- ordered Al$_{0.5}$In$_{0.5}$N in P3m1: DFT (PBE) cell volume per atom 13.2 A^3/atom
- In$_{4}$PO$_{4}$Cl in C2/m: DFT (PBE) cell volume per atom 18.5 A^3/atom
- trigonal Te in P3121, +1.2% biaxial strain in the (0001) plane: DFT-LDA cell volume per atom 31.4 A^3/atom [observed: unstrained Te (P3121): volume = 34.00 Å³/atom (diffraction)]
- CuAsF$_{4}$ in Cmmm, at 8 gigapascals: SevenNet-0 (machine-learned potential) cell volume per atom 12.9 A^3/atom
- SrMg$_{2}$ in I4/mmm: PET-OMAD-S (machine-learned potential) cell volume per atom 30.8 A^3/atom [observed: SrMg2 (P63/mmc): volume = 31.40 Å³/atom (diffraction)]
- ordered In$_{0.5}$Ga$_{0.25}$Al$_{0.25}$N in P3m1: DFT (PBE) cell volume per atom 13.6 A^3/atom
- MgPtO2 in R-3m, +2% uniaxial strain along [11-20]: DFT (PBE) cell volume per atom 11.8 A^3/atom
- ordered In$_{0.5}$Ga$_{0.5}$As$_{0.5}$Sb$_{0.5}$ in Pm, (010) plane strained biaxially by -4.5%: PET-MAD-S 1.6 (machine-learned potential) cell volume per atom 27.0 A^3/atom
- Fe$_{2}$PtPd$_{3}$Ni$_{2}$ in Amm2: DFT (PBEsol) cell volume per atom 13.0 A^3/atom
- WSSe in P$\bar{3}$m1: PBE+rVV10L cell volume per atom 19.6 A^3/atom
- WMoO6 in Cmm2, +2% uniaxial strain along [100]: DFT (PBE) cell volume per atom 14.5 A^3/atom
- Sr2ZrMnO6 in P4/mmm: AM05 (remark: not the ground state) cell volume per atom 12.7 A^3/atom
- ZnSn in Pbca: PET-OMat-S (machine-learned potential) cell volume per atom 24.1 A^3/atom
- Au$_{3}$CuSn$_{4}$ in C2/m, (001) plane strained biaxially by -1%: r2SCAN meta-GGA cell volume per atom 21.7 A^3/atom
- InPS$_{4}$ in I$\bar{4}$: DFT (PBEsol) cell volume per atom 23.9 A^3/atom [observed: volume = 23.87 Å³/atom (diffraction)]
- ordered In$_{0.5}$Ga$_{1.5}$O$_{3}$ in R3, +1.5% [0001] uniaxial strain: PET-OMAD-S (machine-learned potential) cell volume per atom 10.5 A^3/atom